We ran PBEsol on Pb2 Th3 in #127 (remark: without LO-TO splitting) and found that its ω_max(Γ) is 142 cm⁻¹.
When CrNi3 in R-3m (-3.6% biaxial strain in the (0001) plane) is calculated with MEAM (force field), the mean atomic volume is 10.6 A^3/atom.
We ran PBE+U on SrLaNi3O7 in Cm and found that its mean atomic volume is 14.4 A^3/atom.
When a sheet of WMo3Se12 is calculated with HSE06, the calculated bandgap energy is 0.00 eV.
When Mo1 Pt1 Se4 in #187 is calculated with LDA, the mean atomic volume is 19.7 A^3/atom.
We ran PET-OMAD-S (machine-learned potential) on C1 N2 Ta6 in #149 (remark: without LO-TO splitting) and found that its ω_max(Γ) is 691 cm⁻¹.
We ran PBEsol on C1 Hf1 N2 Zr2 in #15 (remark: doubtful: it includes the strain energy of another functional's geometry) and found that its ΔE vs. Imm2 order is -0.766 meV per atom.
We ran GLLB-SC on ordered MoS0.5Te1.5 in #156 (+1% (0001) biaxial strain) (remark: doubtful: the gap is so narrow that the bands may be inverted) and found that its effective mass of electrons is 0.77 m0.
We ran PBEsol on Cs2PdI6 in Fm-3m and found that its mean atomic volume is 38.7 A^3/atom.
We ran PBE on Ge1 O6 Si1 Sn1 in #3 (remark: doubtful: it includes the strain energy of another functional's geometry) and found that its E_form is -1.80 eV per atom.
We ran PBEsol on Al2 Bi1 O6 Sc1 in #146 (+1.6% strain applied along the [0001] axis) and found that its mean atomic volume is 10.5 A^3/atom.
We ran PBE on tetragonal LaC2 in I4/mmm (remark: without LO-TO splitting) and found that its ω_max(Γ) is 1649 cm⁻¹.
When TbN in Fm-3m (+1.6% uniaxial strain along [111]) is calculated with revTPSS, the avg. Fermi velocity vF is 1.394 10⁵ m/s and the maximum spin magnetic moment on a single atom is 5.796 Bohr magnetons. As measured, unstrained TbN (Fm-3m) has an ordered moment of 7 μB (powder, for Tb, neutron diffraction).
We ran MACE-MPA-0 (machine-learned potential) on Ba1 N8 Si6 in #44 (+1% (100) biaxial strain) and found that its mean atomic volume is 12.5 A^3/atom.
When Hg2 Mg2 Se1 Te3 in #6 is calculated with SevenNet-0 (machine-learned potential), the Hill-averaged shear modulus GH is 10.61 GPa and the Young's modulus (Voigt–Reuss–Hill average) is 29.03 GPa.
When Al1 O6 Sr2 Ta1 in #123 is calculated with PET-MAD-S 1.6 (machine-learned potential), the mean atomic volume is 12.0 A^3/atom.